Formula, Space group, System, Functional, Volume per atom [Å³ per atom], measured
In₂TaTi₃, No. 123, pressure: 7.5 GPa, DFT-r2SCAN, 17.5, -
MoPt2-type Pt₂V, -, -2.25% (010) biaxial strain, PET-OMAD-S (machine-learned potential), 13.9, unstrained Pt2V (Immm): volume 14.39 Å³/atom (diffraction)
Cu3Au-type MnNi₃, -, "ε_[001] = +2%, uniaxial", DFT-HSE06, 11.6, unstrained MnNi3 (Pm-3m): volume 11.60 Å³/atom (diffraction)
ScIn3Se4Te2, Cm, -, MACE-MPA-0+D3(BJ) (machine-learned potential), 28.7, -
Zr2Si3C4Ge, I-4m2, -, TM, 14.3, -
SrPd, R-3m, -, vdW-DF3-opt2, 32.9, -
Cl₄SSc₄Se₃, No. 42, +1% (001) biaxial strain, SevenNet-l3i5+D3(BJ) (machine-learned potential), 24.0, -
Y4Rh4PbSi3, I4mm, -, DFT-PBEsol, 19.4, -
CuP₂, No. 14, -, PET-MAD-S 1.6 (machine-learned potential), 16.0, volume 16.14 Å³/atom (diffraction)
Be₃Hg₂S₆Zn, No. 156, -2.4% (0001) biaxial strain, DFT-r2SCAN, 18.0, -
N₆Nb₄TaTi, No. 187, -, r2SCAN+SOC, 10.5, -
Al₃As₄In₃Sb₂, No. 156, pressure: 4 GPa, DFT-r2SCAN, 26.2, -
Ga5P3Se3, Pmm2, -, DFT-PBEsol, 22.0, -
Sn4S7O, P1, -, DFT-r2SCAN, 27.5, -
TaPt5, C2/m, +3% biaxial strain in the (001) plane, DFT-HSE06, 15.8, -
Al₆NbTi₄W, No. 12, -, DFT-PBEsol, 15.7, -
Ti3NbC2, R-3m, -, HSEsol+SOC, 13.0, -
BeCa₃N₂O, No. 123, -, DFT-PBEsol, 14.0, -
HgSe, No. 154, "ε_[11̄00] = -0.75%, uniaxial", DFT (LDA), 24.0, unstrained HgSe (F-43m): volume 28.15 Å³/atom (diffraction)
SSn₆Te₅, No. 164, -, r2SCAN+SOC, 30.9, -
kesterite Cu2ZnSnSe4, I-4, -, r2SCAN+rVV10, 22.8, Cu2ZnSnSe4 (I-42m): volume 22.93 Å³/atom (diffraction)
BaPd2, P6/mmm, -, MS-B86bl, 26.2, -
Ag₃GeS₄, No. 121, -, DFT-PBEsol, 21.6, -
Hf₃O₈Sn, No. 121, -, PET-OMAD-S (machine-learned potential), 11.1, -
O₃RaSn, No. 221, -, PET-MAD-S 1.6 (machine-learned potential), 15.0, -
S₇Se₃Sn₃Ti₂, No. 156, -, rVV10, 23.1, -
GeNiZr₄, No. 97, -, vdW-DF3-opt2, 18.9, -
ordered In₀.₁₂₅Ga₀.₃₇₅Al₀.₅Sb, No. 160, -, DFT-r2SCAN, 29.9, -
Sc₃Y, No. 194, -, r2SCAN+SOC, 26.9, -
AgCs₅O₂Te, No. 123, -, MACE-MPA-0 (machine-learned potential), 40.2, -
Cs₂HgSe₂, No. 139, -, DFT-r2SCAN, 48.2, "Cs2HgSe2 (Pbam): volume 39.83 Å³/atom (100 K, diffraction)"
Ge₂Mg₃PtZn₃, No. 189, -, HISS, 17.3, -